compound  symmetry  case  method  remark  result  lab value
ZrNb2B6  R-3m  -  PET-OMAD-S (machine-learned potential)  -  Hill-averaged shear modulus GH 195.4 GPa; VRH Young's modulus 465.9 GPa; highest Γ-point phonon frequency of the simulation cell 787.4 cm⁻¹; mixing energy relative to ZrB2 and NbB2 in the P6/mmm structure -10.63 meV per atom; isotropic Poisson ratio (VRH) 0.192; polycrystalline longitudinal sound velocity 8.736 km/s  -
B2 TiRu  No. 221  +3% biaxial strain in the (110) plane  LDA  -  theoretical Eg 0.00 eV  unstrained TiRu (B2, Pm-3m): band gap = 0 eV (a metal, no gap)
K2MgCl4  I4/mmm  -  r²SCAN  -  unit-cell parameter a 4.924 Å; unit cell dimension c 15.60 Å; density ρ 2.145 g/cm³; average nearest-neighbor distance ⟨dNN⟩ 2.651 Å  a = 4.94 Å (single crystal, single-crystal X-ray diffraction)
SnSiO4  I41/amd  -  PBEsol  -  incompressibility 207 GPa  -
WNb2  No. 164  on the lattice of WMo2  PBEsol  -  average nearest-neighbor distance ⟨dNN⟩ 2.710 Å; mean bond length between the Nb site and its 8 nearest neighbours 2.715 Å  -
InGaN2  No. 115  -  PW91+SOC  -  average electron effective mass 0.06 m₀  -
NaZnP  No. 216  -  PBEsol  -  density ρ 3.573 g/cm³; average nearest-neighbor distance ⟨dNN⟩ 2.621 Å; unit-cell parameter a 6.054 Å; mean bond length between the Na site and its 4 nearest neighbours 2.621 Å  -
O3-NaRhO2  -  -  PET-OMAD-S (machine-learned potential)  -  Hill-averaged shear modulus GH 66.95 GPa; VRH Young's modulus 170.3 GPa; elastic modulus C11 271.2 GPa; elastic modulus C12 98.24 GPa; elastic modulus C13 71.03 GPa; elastic modulus C33 152.1 GPa  -
w-boron nitride  No. 186  -3.6% biaxial strain in the (10-10) plane  PBEsol on HSE06 bands + SOC  -  orientation-averaged electron mobility at 300 K 4950 cm²/(V s); mean mobility of electrons parallel to the strained plane at T = 300 K 5679 cm²/(V s); 300 K electron mobility, perpendicular to the plane of strain 3494 cm²/(V s); isotropically averaged hole mobility (T = 300 K) 1232 cm²/(V s); mean μp within the strained plane at T = 300 K 1554 cm²/(V s); μh (300 K, perpendicular to the strained plane) 587.6 cm²/(V s)  unstrained BN (F-43m): electron mobility = 825 cm²/(V s) (295 K, Hall mobility, Hall effect); unstrained BN (cubic, F-43m): hole mobility = 500 cm²/(V s) (300 K)
HfMoCP  No. 156  -  PBEsol  -  E_form -0.54 eV atom⁻¹  -
CuPt  P4/mmm  -  PET-OMAD-S (machine-learned potential)  -  incompressibility 198 GPa  -
CuZnSTe  No. 160  -  WC  -  mean density of states in a window of roughly ±0.2 eV centred on EF 0.595 states/eV per atom; average electron speed at the Fermi level 4.237 10⁵ m/s  -
iridium(IV) oxide (IrO2)  No. 136  at 12 GPa  PBEsol  -  unit-cell parameter a 4.414 Å; unit cell dimension c 3.146 Å; density ρ 12.15 g/cm³; average nearest-neighbor distance ⟨dNN⟩ 1.932 Å; shortest O–neighbor distance in the first coordination shell 1.932 Å; distance from O to its farthest first-shell neighbor 1.972 Å  IrO2 (P42/mnm) at ambient pressure: a = 4.505, c = 3.159 Å (powder), density = 11.7 g/cm³
Cd2STe  P-4m2  -  PBEsol  -  unit-cell parameter a 4.370 Å; unit cell dimension c 6.140 Å; density ρ 5.446 g/cm³; average nearest-neighbor distance ⟨dNN⟩ 2.621 Å; shortest S–neighbor distance in the first coordination shell 2.568 Å; distance from S to its farthest first-shell neighbor 2.568 Å  -
copper (Cu)  No. 225  -2.4% biaxial strain in the (001) plane  EAM (force field)  -  strain energy Es 5.706 meV per atom; mean in-plane stress (negative in compression) -3.457 GPa  -
MgGeN2  P3m1  +0.75% biaxial strain in the (0001) plane  PBEsol  -  incompressibility 131 GPa  -
Pt2Al3  No. 164  -  MACE-MPA-0 (machine-learned potential)  -  volume per atom 16.2 Å3/atom  -
trilithium arsenide (Li3As)  No. 194  on the lattice of Li3P  PBE  -  average electron effective mass 0.27 m₀  -
rock-salt CdTe  Fm-3m  -  PBE  -  volume per atom 29.1 Å3/atom  CdTe (F-43m): volume = 34.01 Å³/atom (diffraction)
BeZnS2  No. 115  -1.2% uniaxial strain along [100]  LDA  -  hole effective mass mh* harmonically averaged over directions 0.424 m₀; strain energy Es 1.021 meV per atom; uniaxial stress σ (positive in tension) -1.604 GPa  -
Li4H3Cl  No. 221  -  PET-OMAD-S (machine-learned potential)  -  volume per atom 11.3 Å3/atom  -
TiZr2NbN4  No. 187  on the lattice of HfZr2NbN4  LDA  -  theoretical Eg 0.00 eV  -
TaWMoRh  No. 216  -  WC  doubtful: it includes the strain energy of another functional's geometry  E_form -0.04 eV atom⁻¹  -
Ge5Si  No. 156  -  rev-vdW-DF2  -  volume per atom 23.5 Å3/atom  -
WRu2Al  No. 225  -  AM05  without LO-TO splitting  highest-frequency Γ mode without LO–TO splitting 324 cm⁻¹  -
GeSi3  No. 156  -1% uniaxial strain along [0001]  r²SCAN  -  unit-cell parameter a 3.871 Å; unit cell dimension c 6.328 Å; density ρ 3.173 g/cm³; average nearest-neighbor distance ⟨dNN⟩ 2.361 Å; shortest Ge–neighbor distance in the first coordination shell 2.379 Å; distance from Ge to its farthest first-shell neighbor 2.399 Å  -
tetragonal magnesium difluoride  -  -  GW (G₀W₀@PBE)  -  theoretical minimum direct band gap 11.32 eV  band gap = 12.2 eV
tetragonal barium dioxide  No. 139  -  PET-OMat-S+D3(BJ) (machine-learned potential)  -  volume per atom 16.9 Å3/atom  volume = 16.33 Å³/atom (diffraction)
LaZn  No. 221  -  LDA  -  mean density of states in a window of roughly ±0.2 eV centred on EF 0.972 states/eV per atom; average electron speed at the Fermi level 4.666 10⁵ m/s  -
cubic gallium monoarsenide  -  +2.4% uniaxial strain along [110]  rSCAN  -  strain energy Es 4.795 meV per atom; uniaxial stress σ (positive in tension) 2.760 GPa  -
8H-carborundum  No. 186  started as P63mc (form 2)  RPBE  -  E − E(P63mc, form 1) 0.12 meV per atom  -
Ba3Al3Si2GeH3  No. 146  -  PBEsol  -  hole effective mass mh* harmonically averaged over directions 1.707 m₀; Hill-averaged shear modulus GH 40.96 GPa; VRH Young's modulus 97.56 GPa; highest Γ-point phonon frequency of the simulation cell 1239 cm⁻¹; mixing energy relative to BaAlGeH and BaAlSiH in the P3m1 structure -0.062 meV per atom; isotropic Poisson ratio (VRH) 0.191  -